[DFT (LDA)] 2H-tungsten disulphide: cell volume per atom = 17.0 A^3/atom [experiment: volume = 17.68 Å³/atom (diffraction)]
[PW91] SiIn [#119], P = 2 GPa: cell volume per atom = 21.4 A^3/atom
[CHGNet 0.3.0 (machine-learned potential)] LaPt2Si2 [I4/mmm]: cell volume per atom = 18.5 A^3/atom
[PET-OMAD-S (machine-learned potential)] Ba3BPO7 [#186], -0.75% [0001] uniaxial strain: cell volume per atom = 15.9 A^3/atom
[DFT (LDA)] GeSiCSn [#8], P = 5 GPa: cell volume per atom = 16.8 A^3/atom
[PET-OMat-S+D3(BJ) (machine-learned potential)] Hf3ZrS5Se3 [#8], ε_biax = +0.5% in the (100) plane: cell volume per atom = 22.9 A^3/atom
[PBE+rVV10L] MoZr2N3 [#164]: cell volume per atom = 11.4 A^3/atom
[SevenNet-0 (machine-learned potential)] In5Bi3 [#140]: cell volume per atom = 29.9 A^3/atom
[DFT-r2SCAN] VRuSi [#216]: cell volume per atom = 15.3 A^3/atom
[Stillinger-Weber (force field)] Zn3S2Se [#156], ε_biax = -2.4% in the (11-20) plane: cell volume per atom = 20.4 A^3/atom
[PET-MAD-S 1.6 (machine-learned potential)] La2AuGe3Si3 [#38], P = 1 GPa: cell volume per atom = 21.5 A^3/atom
[PET-MAD-S 1.6 (machine-learned potential)] galena (lead(II) sulfide) [#225], relaxed from the rocksalt structure: cell volume per atom = 26.8 A^3/atom [experiment: volume = 26.15 Å³/atom (diffraction)]